Formula & Space group & Case & Theory & Remark & Result & experimental value \\
\hline
Y5Si3 & P63/mcm & Na substituting for Si, 1 in 12 & HSE06 & - & near-Fermi-level density of states (DOS, window half-width ≈ 0.4 eV) 0.528 states/eV per atom & - \\
monoclinic SrYPt$_{2}$Ga$_{2}$ & C2/m, no. 12 & neutral missing Sr atom (v$_{\mathrm{Sr}}$), cell size N$_{atoms}$ = 24 & HSE12s & - & near-Fermi-level density of states (DOS, window half-width ≈ 0.4 eV) 0.517 states/eV per atom & - \\
tetragonal Mn$_{2}$FeSi & I4/mmm, no. 139 & Bi substituting for Si (Bi$_{\mathrm{Si}}$), 1 of 8 replaced & LDA & - & near-Fermi-level density of states (DOS, window half-width ≈ 0.4 eV) 1.041 states/eV per atom; electron spin polarization in an energy window around E$_{F}$ 60.92 %; total magnetic moment per cell 17.23 Bohr magnetons; largest atomic spin magnetic moment 2.497 Bohr magnetons & - \\
monoclinic Ti$_{4}$VO$_{8}$ & C2/m, no. 12 & Mn substituting for Ti (Mn$_{\mathrm{Ti}}$) (site 3 of 3), 1 of 8 replaced & r2SCAN & doubtful: the run may have ended in a false, metastable or unconverged electronic or spin state & near-Fermi-level density of states (DOS, window half-width ≈ 0.4 eV) 0.343 states/eV per atom; electron spin polarization in an energy window around E$_{F}$ 9.19 %; total magnetic moment per cell 4.739 Bohr magnetons; largest atomic spin magnetic moment 2.051 Bohr magnetons & - \\
L12 Pt$_{3}$In & Pm-3m, no. 221 & Fe substituting for Pt (Fe$_{\mathrm{Pt}}$), 1 of 24 replaced & r2SCAN & - & near-Fermi-level density of states (DOS, window half-width ≈ 0.4 eV) 0.578 states/eV per atom; electron spin polarization in an energy window around E$_{F}$ -7.21 %; total magnetic moment per cell 5.222 Bohr magnetons; largest atomic spin magnetic moment 3.530 Bohr magnetons & - \\
Zr6Sn2O & P4/mnc & Ti substituting for Zr (13-fold site), 1 in 24 & rev-vdW-DF2 & - & near-Fermi-level density of states (DOS, window half-width ≈ 0.4 eV) 0.724 states/eV per atom & - \\
fcc cobalt metal & - & - & r2SCAN & - & near-Fermi-level density of states (DOS, window half-width ≈ 0.4 eV) 0.748 states/eV per atom; electron spin polarization in an energy window around E$_{F}$ -68.52 %; largest atomic spin magnetic moment 1.846 Bohr magnetons & Co (cubic close-packed (fcc), nanocrystalline, Fm-3m): ordered moment = 1.8 μB (film, 21.6 nm, for Co, 300 K, SQUID magnetometry) \\
monoclinic molybdenum diarsenide & C2/m, no. 12 & Ca substituting for Mo (Ca$_{\mathrm{Mo}}$), 8.33% Ca substitution & MS0 & - & near-Fermi-level density of states (DOS, window half-width ≈ 0.4 eV) 0.364 states/eV per atom & - \\